| formula | symmetry | method | remark | result | measured |
|---|---|---|---|---|---|
| La2Ga4O9 | Pbam | DFT-r2SCAN | has imaginary modes | high-frequency dielectric constant 3.89; RI 1.97; Δn 0.040; reflectance in the transparent region below the gap 0.107; α$_e$ 23.2 Å³ per formula unit; max. polar LO freq. 904 cm-1 | - |
| orthorhombic LaZrO$_2$N | Pnma | DFT-r2SCAN | - | high-frequency dielectric constant 6.27; ionic contribution to the dielectric constant 62.2; RI 2.50; Δn 0.219; reflectance in the transparent region below the gap 0.184; α$_e$ 10.7 Å³ per formula unit | - |
| tetragonal CsBrF | I4/mmm | r2SCAN and r2SCAN+rVV10 | - | high-frequency dielectric constant 2.83; ionic contribution to the dielectric constant 5.98; RI 1.68; Δn 0.411; reflectance in the transparent region below the gap 0.065; α$_e$ 8.09 Å³ per formula unit | - |
| monoclinic barium chromium tantalum oxide (Ba$_3$CrTa$_2$O$_9$) | C2/m | DFT-HSE06 | - | high-frequency dielectric constant 4.43; RI 2.11; Δn 0.035; reflectance in the transparent region below the gap 0.127; α$_e$ 26.7 Å³ per formula unit | - |
| In2CrSbO8 | Cmmm | DFT-HSE06 | - | high-frequency dielectric constant 5.59; RI 2.36; Δn 0.434; reflectance in the transparent region below the gap 0.164; α$_e$ 20.2 Å³ per formula unit | - |
| CaGaAlSe4 | P4/nbm | DFT-HSE06 | - | high-frequency dielectric constant 5.72; RI 2.39; Δn 0.207; reflectance in the transparent region below the gap 0.168; α$_e$ 25.3 Å³ per formula unit | - |
| Ba3Ga2O6 | I4/mmm | DFT-HSE06 | - | high-frequency dielectric constant 3.93; RI 1.98; Δn 0.086; reflectance in the transparent region below the gap 0.108; α$_e$ 20.0 Å³ per formula unit | - |
| orthorhombic bismuth rhodium oxide (BiRhO$_3$) | Pnma | DFT-HSE06 | - | high-frequency dielectric constant 8.22; RI 2.87; Δn 0.130; reflectance in the transparent region below the gap 0.233; α$_e$ 10.3 Å³ per formula unit | - |
| tetragonal copper gallium aluminum oxide (CuGaAlO$_4$) | P4$_1$22 | r2SCAN and HSE06 | - | high-frequency dielectric constant 3.74; ionic contribution to the dielectric constant 6.70; RI 1.93; Δn 0.090; reflectance in the transparent region below the gap 0.101; α$_e$ 7.78 Å³ per formula unit | - |
| monoclinic C$_{14}$H$_{14}$CoN$_8$O$_2$ | P2$_1$/c | DFT-HSE06 | - | high-frequency dielectric constant 2.97; RI 1.72; Δn 0.327; reflectance in the transparent region below the gap 0.071; α$_e$ 35.2 Å³ per formula unit | - |
| hexagonal scandium gallium oxide (ScGaO$_3$) | P6$_3$/mmc | DFT-HSE06 | - | high-frequency dielectric constant 3.83; RI 1.96; Δn 0.042; reflectance in the transparent region below the gap 0.105; α$_e$ 6.37 Å³ per formula unit | - |
| monoclinic silver vanadium fluoride (AgVF$_5$) | C2/c | DFT-HSE06 | - | high-frequency dielectric constant 2.63; RI 1.62; Δn 0.120; reflectance in the transparent region below the gap 0.056; α$_e$ 8.63 Å³ per formula unit | - |
| monoclinic KVHSe$_2$O$_7$ | P2$_1$/m | DFT-HSE06 | - | high-frequency dielectric constant 3.17; RI 1.78; Δn 0.198; reflectance in the transparent region below the gap 0.079; α$_e$ 16.7 Å³ per formula unit | - |
| half-Heusler HfIrSb | F-43m | DFT-r2SCAN | - | high-frequency dielectric constant 14.3; ionic contribution to the dielectric constant 5.78; RI 3.78; Δn 0.000; reflectance in the transparent region below the gap 0.338; α$_e$ 12.2 Å³ per formula unit | - |
| CoTiO3 | R-3 | DFT-HSE06 | - | high-frequency dielectric constant 5.16; RI 2.27; Δn 0.173; reflectance in the transparent region below the gap 0.151; α$_e$ 7.18 Å³ per formula unit | electronic permittivity 4.08 (ilmenite, single crystal, along c, 300 K, far-infrared reflectivity fit) |
| alpha-MgH2 | P42/mnm | DFT-r2SCAN | - | high-frequency dielectric constant 3.63; ionic contribution to the dielectric constant 5.66; RI 1.91; Δn 0.008; reflectance in the transparent region below the gap 0.097; α$_e$ 3.36 Å³ per formula unit | refractive index 1.96 (at 589 nm, greatest principal value) |
| trigonal SrSiTeO$_6$ | P312 | DFT-HSE06 | - | high-frequency dielectric constant 3.04; RI 1.74; Δn 0.133; reflectance in the transparent region below the gap 0.074; α$_e$ 11.2 Å³ per formula unit | - |
| triclinic Y$_2$As$_4$O$_9$ | P$\bar{1}$ | DFT-r2SCAN | - | high-frequency dielectric constant 3.83; ionic contribution to the dielectric constant 7.92; RI 1.96; Δn 0.082; reflectance in the transparent region below the gap 0.105; α$_e$ 25.7 Å³ per formula unit | - |
| tetragonal lanthanum orthotantalate (LaTaO$_4$) | I4$_1$/a | DFT-HSE06 | - | high-frequency dielectric constant 3.93; RI 1.98; Δn 0.030; reflectance in the transparent region below the gap 0.109; α$_e$ 10.0 Å³ per formula unit | LaTaO4 (monoclinic P21/c): electronic permittivity 4.63 (ceramic, 300 K, infrared reflectivity fit) |
| triclinic chromium titanium oxide (Cr$_2$Ti$_4$O$_{11}$) | P$\bar{1}$ | DFT-HSE06 | - | high-frequency dielectric constant 5.68; RI 2.38; Δn 0.166; reflectance in the transparent region below the gap 0.167; α$_e$ 25.5 Å³ per formula unit | - |
| cubic lithium zinc phosphide (LiZnP) | F$\bar{4}$3m | DFT-r2SCAN | - | high-frequency dielectric constant 8.75; ionic contribution to the dielectric constant 5.41; RI 2.96; Δn 0.000; reflectance in the transparent region below the gap 0.245; α$_e$ 7.99 Å³ per formula unit | - |
| double perovskite LiLa$_2$TaO$_6$ | - | DFT-r2SCAN | - | high-frequency dielectric constant 4.42; ionic contribution to the dielectric constant 26.1; RI 2.10; Δn 0.043; reflectance in the transparent region below the gap 0.126; α$_e$ 16.4 Å³ per formula unit | - |
| kieserite-type MgSeO$_4$·H$_2$O | - | DFT-HSE06 | - | high-frequency dielectric constant 2.52; RI 1.59; Δn 0.073; reflectance in the transparent region below the gap 0.052; α$_e$ 7.76 Å³ per formula unit | - |
| LuBi2O4I | P4/mmm | DFT-HSE06 | - | high-frequency dielectric constant 5.69; RI 2.39; Δn 0.161; reflectance in the transparent region below the gap 0.167; α$_e$ 21.2 Å³ per formula unit | - |
| monoclinic praseodymium nickel zirconium oxide (Pr$_2$NiZrO$_6$) | P2$_1$/c | DFT-HSE06 | - | high-frequency dielectric constant 4.42; RI 2.10; Δn 0.043; reflectance in the transparent region below the gap 0.126; α$_e$ 16.5 Å³ per formula unit | - |
| monoclinic Bi$_3$PS$_3$ | P2$_1$/m | r2SCAN and r2SCAN+rVV10 | has imaginary modes | high-frequency dielectric constant 21.0; RI 4.58; Δn 1.582; reflectance in the transparent region below the gap 0.412; α$_e$ 38.5 Å³ per formula unit; max. polar LO freq. 306 cm-1 | - |
| orthorhombic gallium iridium sulfide (GaIrS) | Pmn2$_1$ | DFT-r2SCAN | - | high-frequency dielectric constant 17.1; ionic contribution to the dielectric constant 6.84; RI 4.14; Δn 0.418; reflectance in the transparent region below the gap 0.373; α$_e$ 9.84 Å³ per formula unit | - |
| monoclinic RbBa$_2$(N$_3$)$_5$ | P2/c | DFT-r2SCAN | - | high-frequency dielectric constant 2.95; ionic contribution to the dielectric constant 4.94; RI 1.72; Δn 0.119; reflectance in the transparent region below the gap 0.070; α$_e$ 27.1 Å³ per formula unit | - |
| orthorhombic C$_8$H$_6$CdCl$_2$N$_4$ | Cmcm | r2SCAN and r2SCAN+rVV10 | has imaginary modes | high-frequency dielectric constant 3.17; ionic contribution to the dielectric constant 1.53; RI 1.78; Δn 0.374; reflectance in the transparent region below the gap 0.079; α$_e$ 25.1 Å³ per formula unit | - |
| rhombohedral cesium uranyl trinitrate (CsUO$_2$(NO$_3$)$_3$) | R$\bar{3}$c | DFT-HSE06 | - | high-frequency dielectric constant 2.33; RI 1.53; Δn 0.143; reflectance in the transparent region below the gap 0.044; α$_e$ 19.4 Å³ per formula unit | - |
| triclinic manganese titanium vanadium oxide (MnTiV$_2$O$_6$) | P1 | DFT-HSE06 | - | high-frequency dielectric constant 5.44; RI 2.33; Δn 0.116; reflectance in the transparent region below the gap 0.160; α$_e$ 15.0 Å³ per formula unit | - |
| monoclinic hafnium zirconium sulfide (HfZr$_2$S$_6$) | C2/m | r2SCAN and r2SCAN+rVV10 | - | high-frequency dielectric constant 7.91; ionic contribution to the dielectric constant 20.6; RI 2.81; Δn 0.826; reflectance in the transparent region below the gap 0.226; α$_e$ 34.0 Å³ per formula unit | - |